Calculated properties

## Ti3MoSi8 (space group C222)
PBEsol results
volume per atom: 13.7 Å3/atom

## Mg2SiO4 (space group P-3m1)
PBE results
calculated density: 3.084 g/cm3
mean distance to the closest neighbouring atom: 1.738 Å
unit cell dimension a: 5.385 Å
unit-cell edge length c: 6.031 Å
shortest interatomic distance involving Mg: 1.850 Å
experiment: Mg2SiO4 (forsterite, Pnma): density 3.22 g/cm³ (specific gravity)

## Ba3HfSn2O9 (space group P4/mmm)
WC results
remark: doubtful: it includes the strain energy of another functional's geometry
heat of formation: -2.68 eV per atom

## beryllium monoxide (space group F-43m)
PBE results
theoretical electronic band gap: 6.92 eV
experiment: BeO (wurtzite, P63mc): band gap 10.6 eV

## SnSi2CGe2 (space group P3m1)
PBEsol results
volume per atom: 19.0 Å3/atom

## Si (space group Ia-3), +3% biaxial strain in the (001) plane
PBE results
min. optical phonon freq. at Γ (imag. as negative): 157.6 cm⁻¹

## Bi4Sb2Te9, sheet, -0.5% biaxial strain in its plane
PBE+D3 results
theoretical electronic band gap: 0.88 eV

## zinc-blende boron monophosphide, -3% uniaxial strain along [111]
GFN1-xTB (tight binding) results
strain-induced change in total energy: 12.61 meV/atom
uniaxial stress (+ tensile, − compressive): -11.40 GPa

## GdCuSb (space group P63/mmc)
PBE results
volume per atom: 22.7 Å3/atom

## zinc-blende beryllium monosulfide, -1% uniaxial strain along [001]
PBE+D3(BJ) results
theoretical electronic band gap: 3.92 eV
experiment: unstrained BeS (F-43m): band gap 5.5 eV

## Cs2VO3 (space group Cmcm)
PBE+U results
unit cell dimension a: 11.14 Å
b: 7.784 Å
unit-cell edge length c: 5.612 Å

## RbInS2 (space group I-42d)
PBE results
me*: 0.33 m₀

## ScBiAl2O6 (space group I-42m)
PBE results
theoretical Eg (direct): 2.782 eV

## KNaGeAs2 (space group Ima2)
WC results
me*: 0.92 m₀

## 2H-MoTe2 (space group P63/mmc), +1.5% biaxial strain in the (0001) plane
LDA results
strain-induced change in total energy: 5.598 meV/atom
⟨σ∥⟩ (tension positive): 2.364 GPa

## Zr4BNS2 (space group P-3m1)
PBEsol results
volume per atom: 15.2 Å3/atom

## magnesium monoxide (space group Fm-3m)
PBE results
Voigt-Reuss-Hill Poisson ratio ν_VRH: 0.178
isotropic aggregate VP: 9.432 km/s
vt (polycrystal): 5.905 km/s
θD from elastic constants: 904.0 K
experiment: Poisson's ratio 0.18 (295 K, Voigt-Reuss-Hill average of measured elastic constants), longitudinal speed of sound 9.771 km/s (polycrystal, 99.95% dense, 295 K, ultrasonic interferometry), transverse speed of sound 6.046 km/s (rock salt, 298 K, Hill average of single-crystal elastic constants, ultrasonic pulse), Debye temperature 936 K (periclase, from elastic constants, from room-temperature mean sound velocity)

## PbSnSeTe (space group R3m), at 3 GPa
PBE results
volume per atom: 29.9 Å3/atom

## Ba2RuFeO6 (space group P-3m1)
PBE+U results
net magnetization: 0.20 μ_B/atom

## ordered In0.375Ga0.625Sb (space group Pm)
AM05 results
theoretical electronic band gap: 0.00 eV

## LuFeCrO4 (space group R3m)
CHGNet 0.3.0 (machine-learned potential) results
remark: without LO-TO splitting
highest phonon wavenumber at q = 0 (without LO–TO splitting): 576 cm⁻¹

## In2AlP2As (space group P3m1)
PET-MAD-S 1.6 (machine-learned potential) results
volume per atom: 24.8 Å3/atom

## Ag2In2NF (space group P4mm), at 10 GPa
LDA results
theoretical electronic band gap: 0.00 eV

## HgZnS2 (space group R3m), at 6 GPa
PBE results
volume strain εV: -8.260 %

## Ga3Al4PAs6 (space group Cm), -2% biaxial strain in the (100) plane
PET-MAD-S 1.6 (machine-learned potential) results
strain-induced change in total energy: 8.802 meV/atom
⟨σ∥⟩ (tension positive): -3.212 GPa

## MoTiSe3Te (space group P21/m), -1% uniaxial strain along [100]
rev-vdW-DF2 results
mean lateral strain ε_lat: 0.364 %

## Sc2GaAlN4 (space group P3m1), at 3 GPa
PBE results
unit cell dimension a: 3.348 Å
unit-cell edge length c: 10.43 Å
calculated density: 3.980 g/cm3
mean distance to the closest neighbouring atom: 1.968 Å
mean bond length between the Sc site and its 4 nearest neighbours: 2.061 Å

## AlB3N3P (space group Cm), +3% biaxial strain in the (001) plane
PBEsol results
longest N–X distance (X = first-shell neighbor): 1.607 Å
ε⊥ (normal to the (001) plane): -1.244 %

## BaFe2HfO6 (space group P4/mmm)
PBEsol results
calculated density: 8.234 g/cm3
mean distance to the closest neighbouring atom: 2.012 Å
unit cell dimension a: 3.756 Å
unit-cell edge length c: 7.484 Å
mean bond length between the Fe site and its 6 nearest neighbours: 1.896 Å

## CsRbSiBrI5 (space group Imm2), +2.4% biaxial strain in the (001) plane
r2SCAN results
unit cell dimension a: 8.263 Å
b: 8.315 Å
unit-cell edge length c: 10.98 Å
calculated density: 4.230 g/cm3
mean distance to the closest neighbouring atom: 2.924 Å
shortest Rb–X distance (X in the first shell): 4.010 Å

## RhAl4 (space group R-3m)
BLYP results
DOS near EF (about ±0.2 eV): 0.487 states/eV per atom

## ordered Si0.5Ge0.5C7 (space group Imm2)
PBE results
longest C–X distance (X = first-shell neighbor): 1.798 Å